Calculated properties

rutile SnO$_2$ in P4$_2$/mnm, under 15 GPa pressure; DFT (PBEsol); lowest optical phonon at the zone centre (negative if imaginary): -54.40 cm⁻¹
trigonal HgZn$_7$S$_6$Te$_2$ in P3m1; r2SCAN meta-GGA; lowest optical phonon at the zone centre (negative if imaginary): 21.47 cm⁻¹; mean lattice thermal conductivity at 300 K: 3.408 W/(m K); lattice thermal conductivity across the c axis at 300 K: 4.278 W/(m K); mean lattice thermal conductivity at 300 K with a single isotope of each element: 3.503 W/(m K)
rutile GeO$_2$, (110) biaxial strain, ε = -0.75%; optB88-vdW; volume: 9.8 Å³/atom; vs experiment: unstrained GeO2 (P42/mnm): volume = 9.26 Å³/atom (diffraction)
orthorhombic CdSn$_3$O$_4$ in Amm2, +2% (001) biaxial strain, out-of-plane dimension fixed; HSE06+D3(BJ) (remark: doubtful); computed smallest direct gap: 1.954 eV
tetragonal Y$_3$Au$_2$In in P4/mmm, (100) biaxial strain, ε = +1%; r2SCAN meta-GGA; lowest optical phonon at the zone centre (negative if imaginary): 42.29 cm⁻¹
trigonal SnZr$_3$CGe$_3$ in P3m1; MS-B86bl; formation energy: 0.22 eV/atom
BaCuInSn2 in Imm2, on the lattice of BaPtInSn2; r2SCAN+SOC; computed band gap: 0.00 eV
tetragonal PbSe$_2$ in I4/mcm; MACE-MPA-0 (machine-learned potential); volume: 27.4 Å³/atom
SrCa2Ga in P4/mmm; DFT (PBEsol) (remark: doubtful); mean Fermi velocity: 3.583 10⁵ m/s
trigonal Al$_3$As$_3$Si$_3$SeS$_2$ in P31m; PET-OMat-S+D3(BJ) (machine-learned potential); formation energy: -0.44 eV/atom
monoclinic Al$_5$Sb$_3$As$_2$ in Cm, +2.25% (001) biaxial strain, out-of-plane dimension fixed; r2SCAN meta-GGA; energy relative to the unstrained cell: 11.85 meV/atom; mean in-plane stress, positive in tension: 3.016 GPa
Cs2PdSe2 in Immm; WC; volume: 31.2 Å³/atom